Computed values

PrBiSe2Cl2 (P4mm, no. 99), constrained to the PrBiTe2Cl2 lattice by PBE+D3(BJ) → maximum site-projected spin moment 1.928 Bohr magnetons
AgCrTe2 (R3m, no. 160), under biaxial strain of +1% in the (0001) plane by r2SCAN+rVV10 → maximum site-projected spin moment 3.205 Bohr magnetons, strain energy 1.250 meV/atom, direction-averaged in-plane stress σip (positive for tension) 0.771 GPa
EuCdZnP2 (P3m1, no. 156), under biaxial strain of -1.5% in the (11-20) plane by PBEsol → maximum site-projected spin moment 6.546 Bohr magnetons, strain energy 4.029 meV/atom, direction-averaged in-plane stress σip (positive for tension) -2.043 GPa
NaCrSe2 (R-3m, no. 166), +3% (0001) biaxial strain, out-of-plane dimension fixed by mBJ → maximum site-projected spin moment 2.878 Bohr magnetons; vs experiment: unstrained NaCrSe2 (R-3m): ordered moment = 2.3 μB (for Cr, neutron diffraction)
wolframite nickel tungstate, under biaxial strain of -3% in the (100) plane by PBEsol → maximum site-projected spin moment 1.494 Bohr magnetons, strain energy 17.32 meV/atom, direction-averaged in-plane stress σip (positive for tension) -8.671 GPa; vs experiment: NiWO4 (P2/c): ordered moment = 2.25 μB (for Ni, by neutron diffraction, on a single crystal)
nickel bromide, ultrathin sheet by HSE06 → maximum site-projected spin moment 1.519 Bohr magnetons
FeCoSi2 (P2_1, no. 4) by LDA → maximum site-projected spin moment 0.645 Bohr magnetons
LaGdCuO4 (Cmmm, no. 65) by HSE06 (remark: doubtful) → maximum site-projected spin moment 6.860 Bohr magnetons
CeNi2Ga2 (I4/mmm, no. 139) by PW91 (remark: doubtful) → maximum site-projected spin moment 0.286 Bohr magnetons
NiAlF5 (C2/m), +1.6% biaxial strain in the (001) plane by PBEsol+U → maximum site-projected spin moment 1.815 Bohr magnetons, strain energy 5.136 meV/atom, direction-averaged in-plane stress σip (positive for tension) 4.304 GPa
V9Ag3O16 (P-4m2) by PBE+U → maximum site-projected spin moment 1.960 Bohr magnetons
Ag2CrSnO5 (P1) by r²SCAN → maximum site-projected spin moment 2.050 Bohr magnetons
Li4TiCrO6 (C2, no. 5) by PBE+U → maximum site-projected spin moment 2.060 Bohr magnetons
Na3MnCPO7 (P2_1/m, no. 11) by LDA → maximum site-projected spin moment 4.798 Bohr magnetons
Na2MnCl4 (Pbam, no. 55), ferromagnetic configuration by PBEsol+U → maximum site-projected spin moment 4.476 Bohr magnetons
iron oxychloride (P2/c, no. 13), -1.5% [100] uniaxial strain, lateral dimensions fixed by LDA+U → maximum site-projected spin moment 4.005 Bohr magnetons
Pb2MnS3 (C2/m, no. 12), under biaxial strain of +1.6% in the (100) plane by PBEsol → maximum site-projected spin moment 4.163 Bohr magnetons, strain energy 3.122 meV/atom, direction-averaged in-plane stress σip (positive for tension) 1.405 GPa
CaCoV2O7 (P2_1, no. 4) by PBE+U → maximum site-projected spin moment 2.910 Bohr magnetons
Sr2TiRuO6 (P4/mmm, no. 123) by HSE06 → maximum site-projected spin moment 1.129 Bohr magnetons
CoZnO3 (R-3, no. 148) by LDA+U → maximum site-projected spin moment 0.591 Bohr magnetons
CuGe2Sn3O6 (P4mm) by PBE → maximum site-projected spin moment 0.081 Bohr magnetons
SrCuVF7 (C2) by PBE+U → maximum site-projected spin moment 1.860 Bohr magnetons
MnGeSb2TeSe4 (Cm, no. 8) by PBE → maximum site-projected spin moment 4.238 Bohr magnetons
bismuth chromite (P4mm, no. 99), pressure: 6 GPa by r²SCAN → maximum site-projected spin moment 2.734 Bohr magnetons; vs experiment: BiCrO3 (C2/c) at ambient pressure: ordered moment = 2.55 μB (for Cr, by neutron diffraction)
Na6MnCl8 (Fm-3m, no. 225), -3% uniaxial deformation along [110] by PBEsol → maximum site-projected spin moment 4.333 Bohr magnetons, strain energy 2.095 meV/atom, uniaxial normal stress (compression negative) -0.979 GPa
Sr2EuCu8Pb3 (Pnnm, no. 58) by PBE+U → maximum site-projected spin moment 6.740 Bohr magnetons
Rb4AgFeF8 (C2/m, no. 12), +2% [010] uniaxial strain, lateral dimensions fixed by PBEsol (remark: not the ground state) → maximum site-projected spin moment 3.697 Bohr magnetons, strain energy 1.640 meV/atom, uniaxial normal stress (compression negative) 1.367 GPa
BaEuNi4P4 (C2/m, no. 12), under biaxial strain of +2.4% in the (100) plane by PBEsol → maximum site-projected spin moment 6.481 Bohr magnetons, strain energy 5.981 meV/atom, direction-averaged in-plane stress σip (positive for tension) 2.475 GPa
BaMnWSnO6 (F-43m, no. 216) by PBE+U → maximum site-projected spin moment 4.493 Bohr magnetons
Rb2Mn3GeAs4 (C222, no. 21) by PBE → maximum site-projected spin moment 3.650 Bohr magnetons
Cr2Te2O7 (Imma, no. 74) by PBE+U → maximum site-projected spin moment 3.820 Bohr magnetons
Y2CuMn3Ge4 (Pmm2) by PBE → maximum site-projected spin moment 2.980 Bohr magnetons